EuRh6Si4 (space group P-6m2) by PBE+U -> largest local magnetic moment (spin contribution) 6.670 μ_B
NaLiTa2O4 (space group P-3m1), +0.8% biaxial strain in the (0001) plane by GGA-PBE -> out-of-plane strain ε⊥ for the (0001) orientation -0.299 %
Sb2AlP2As (space group P3m1) by r²SCAN -> calculated density 3.721 g/cm^3, average nearest-neighbor distance ⟨dNN⟩ 2.505 Å, cell parameter a 3.858 Å, length of lattice vector c 14.11 Å, average Sb-site bond length (4 nearest neighbors) 2.946 Å
Hg7S5Se2 (space group R3m) by Stillinger-Weber (force field) -> average volume per atom 25.9 Å³ per atom
Ge3Si5C4 (space group Pm), +1.6% biaxial strain in the (100) plane, other dimensions held by DFT-LDA -> density of states N(E) averaged over approximately EF ± 0.4 eV 0.172 states/eV per atom
AlAg5Sc2 (space group R-3m), -1% strain applied along the [11-20] axis by GGA-PBE -> average volume per atom 18.4 Å³ per atom
wurtzite cadmium selenide by GGA-PBEsol -> lowest Γ-point phonon frequency excluding acoustic modes (imaginary reported as negative) 33.92 cm⁻¹
ZnMgTe2 (space group R3m), pressurized to 1 GPa by HSE06@PBE -> theoretical Eg (direct) 2.283 eV
Mo2W2Se3Te5 (space group P3m1) by rev-vdW-DF2 -> E_f -0.31 eV atom⁻¹
layered lithium niobite, under biaxial strain of -1% in the (0001) plane by HSE06@PBE -> theoretical energy gap 2.46 eV
α-Zr (space group P63/mmc) by PET-OMat-S (machine-learned potential) -> average volume per atom 23.4 Å³ per atom; vs lab value: volume 23.28 Å³/atom (diffraction)
O3-VNaO2 by SevenNet-l3i5+D3(BJ) (machine-learned potential) (remark: not the ground state; without LO-TO splitting) -> ω_max(Γ) 527 cm⁻¹
WTiLi2O6 (space group P4/m) by WC -> theoretical energy gap 1.55 eV
GeSi3C4 (space group Pmm2) by RPBE -> theoretical Eg (direct) 1.541 eV
MgH4O2Cl2 (space group C2/m), [001]–[010] shear strain: +2.25% by GW (G₀W₀@PBE) -> theoretical Eg (direct) 8.451 eV
GaInSe3 (space group R32) by GGA-PBEsol -> average volume per atom 23.4 Å³ per atom